Simulation summary

GeSi<sub>7</sub> (R3) (under biaxial strain of -1% in the (0001) plane) was studied in Tersoff (force field), where its volume equals 18.4 Å³ per atom.
Within PBE, Li<sub>7</sub>TaO<sub>6</sub> (R3) (under biaxial strain of +0.5% in the (0001) plane) is found to have a volume of 9.5 Å³ per atom.
PdAu (R-3m) was studied in PET-MAD-S 1.6 (machine-learned potential), where its volume equals 16.3 Å³ per atom.
TiRu<sub>6</sub>Ge<sub>3</sub>Si<sub>3</sub> (P3m1) was studied in PBE, where its volume equals 15.0 Å³ per atom.
La<sub>5</sub>Sn<sub>3</sub> (P6<sub>3</sub>/mcm) was studied in r2SCAN, where its volume equals 34.7 Å³ per atom.
TaGa3 (I4/mmm) was studied in LDA, where its volume equals 15.0 Å³ per atom. In experiments on it, the volume is 16.05 Å³/atom (diffraction).
TaNbP<sub>2</sub> (P3m1) was studied in PET-MAD-S 1.6 (machine-learned potential), where its volume equals 19.4 Å³ per atom.
Within PBEsol, TiMoN2 (Pmm2) (+2% biaxial strain in the (100) plane) is found to have a volume of 9.9 Å³ per atom.
L12 Zr<sub>3</sub>Al was studied in AM05, where its volume equals 20.3 Å³ per atom. Measurements on Zr3Al (Pm-3m) find a volume of 21.18 Å³/atom (diffraction).
Within PBE+D3(BJ), Sr<sub>3</sub>Fe<sub>2</sub>O<sub>5</sub>I<sub>2</sub> (I4/mmm) is found to have a volume of 18.1 Å³ per atom.
Ir<sub>2</sub>NiRuAl<sub>4</sub> (Cmmm) was studied in SevenNet-0 (machine-learned potential), where its volume equals 13.3 Å³ per atom.
Within PBEsol, SrYGaO4 (I4mm) is found to have a volume of 12.4 Å³ per atom.
Within CHGNet 0.3.0 (machine-learned potential), Ba<sub>2</sub>HfO<sub>4</sub> (I4/mmm) is found to have a volume of 17.2 Å³ per atom.
Within MACE-MPA-0 (machine-learned potential), LaOs<sub>3</sub>Pb<sub>2</sub> (P6/mmm) (external pressure of 3 GPa) is found to have a volume of 21.0 Å³ per atom.
Within PBEsol, GeSiCSn (P3m1) (external pressure of 12 GPa) is found to have a volume of 16.2 Å³ per atom.
Sr<sub>2</sub>HfSnO<sub>6</sub> (P4/mmm) (external pressure of 7.5 GPa) was studied in PBEsol, where its volume equals 13.0 Å³ per atom.
Hf<sub>4</sub>CN<sub>3</sub> (Pm-3m) (under biaxial strain of -0.5% in the (001) plane) was studied in PET-MAD-S 1.6 (machine-learned potential), where its volume equals 11.8 Å³ per atom.
Within rVV10, Ge2InSbTe5 (P3m1) (+1.5% uniaxial strain along [1-100]) is found to have a volume of 31.7 Å³ per atom.
SiGe (Ama2) ([100] axis strained uniaxially by +0.8%) was studied in PBEsol, where its volume equals 21.5 Å³ per atom.
CsMoIn2F6 (Fm-3m) was studied in PBE, where its volume equals 22.6 Å³ per atom.
NaAuCl<sub>2</sub> (P4/mmm) was studied in revPBE, where its volume equals 23.7 Å³ per atom.
Ga<sub>5</sub>P<sub>2</sub>As<sub>3</sub> (Imm2) was studied in GFN1-xTB (tight binding), where its volume equals 23.3 Å³ per atom.
Ge<sub>4</sub>STe<sub>3</sub> (Pm) (under biaxial strain of +4.5% in the (010) plane) was studied in r2SCAN+rVV10, where its volume equals 27.9 Å³ per atom.
Within rev-vdW-DF2, InBN<sub>2</sub> (R3m) is found to have a volume of 10.8 Å³ per atom.